Co2NiSi6 (space group Fmmm) was studied in PBEsol, where its volume equals 13 Å³/atom.
Within PBE, B31 rhodium germanide (shear strain of +2.4% between the [001] and [010] directions) is found to have a density of states within about 0.2 eV of the Fermi level of 0.479 states/eV per atom, an energy relative to the unstrained cell of 2.003 meV/atom and a shear stress of 1.714 GPa.
Experiment gives Pt3Fe (Pm-3m) a volume of 14.42 Å³/atom (diffraction). Within PBEsol, L12 Pt3Fe (space group No. 221) (remark: not the ground state) is found to have a volume of 14 Å³/atom.
Within PBEsol, tetragonal Ti2LaKO6 (space group No. 123) (initial space group Amm2) (remark: without LO-TO splitting) is found to have a highest zone-center phonon frequency of 737 cm-1.
cubic ordered Sn0.5Si0.5O2 (space group No. 216) was studied in r2SCAN+D3(BJ)-ATM, where its mean electron effective mass equals 0.51 m_e.
monoclinic NiHfGe2Si2 (space group No. 5) (under an applied pressure of 5 GPa) was studied in PET-OMat-S (machine-learned potential), where its volume equals 15 Å³/atom.
rhombohedral Ni6AgLuO8 (space group No. 148) was studied in PBE+U, where its largest spin moment on one atom equals 1.750 μB.
Within PBE, AuBiCr2O6 (space group Pmm2) (remark: doubtful: it includes the strain energy of another functional's geometry) is found to have a formation energy of -1.2 eV/atom.